tetragonal CsAuCl3 perovskite: calculated and measured properties

Volume
- measured: 30.49 Å³/atom (diffraction)
- calculated, optB86b-vdW: 29.47 Å³/atom
- calculated, PET-OMat-S (machine-learned potential): 33.15 Å³/atom
- calculated, HSE: 32.5 Å³/atom
- calculated, PBE0: 32.91 Å³/atom
- calculated, rev-vdW-DF2: 29.66 Å³/atom
- calculated, MACE-MPA-0 (machine-learned potential): 33.1 Å³/atom
- calculated, PBE+D3: 30.22 Å³/atom
- calculated, vdW-DF3-opt2: 29.23 Å³/atom
- calculated, GGA-PBE: 32.92 Å³/atom
- calculated, GGA-PBEsol: 29.03 Å³/atom
- calculated, AM05: 31.49 Å³/atom
- calculated, r2SCAN+D4: 29.88 Å³/atom
- calculated, r²SCAN: 30.56 Å³/atom
- calculated, LDA: 25.74 Å³/atom

Lattice constant a
- measured: 7.51 Å (K7_6)
- measured: 7.49 Å (tetragonal perovskite superlattice)
- calculated, HSEsol: 7.416 Å
- calculated, LDA: 7.147 Å
- calculated, BEEF-vdW: 7.75 Å
- calculated, r2SCAN+D3: 7.378 Å
- calculated, HSE: 7.639 Å
- calculated, GGA-PBE: 7.63 Å
- calculated, PBE0: 7.667 Å
- calculated, r²SCAN: 7.456 Å
- calculated, AM05: 7.513 Å
- calculated, revPBE+D3: 7.496 Å
- calculated, GGA-PBEsol: 7.322 Å
- calculated, HSE06+D3: 7.395 Å
- calculated, vdW-DF2: 7.672 Å
- calculated, vdW-DF3-opt2: 7.353 Å

Lattice constant c
- measured: 10.87 Å (tetragonal perovskite superlattice)
- measured: 10.88 Å (tetragonal distorted perovskite, powder X-ray diffraction)
- calculated, LAK: 10.99 Å
- calculated, r2SCANh: 10.97 Å
- calculated, optB86b-vdW: 10.84 Å
- calculated, vdW-DF3-opt2: 10.81 Å
- calculated, r²SCAN: 10.97 Å
- calculated, PBE0: 11.2 Å
- calculated, HSE: 11.14 Å
- calculated, vdW-DF2: 11.2 Å
- calculated, GGA-PBEsol: 10.83 Å
- calculated, BEEF-vdW: 11.39 Å
- calculated, GGA-PBE: 11.3 Å
- calculated, LDA: 10.5 Å
- calculated, rVV10: 10.88 Å
- calculated, HSE06+D3: 10.83 Å